ZnO [F-43m] was studied in r2SCAN meta-GGA, where its cell volume per atom equals 11.8 Å³/atom. When ZnO (P63mc) is measured, the volume is 11.90 Å³/atom (298 K, diffraction).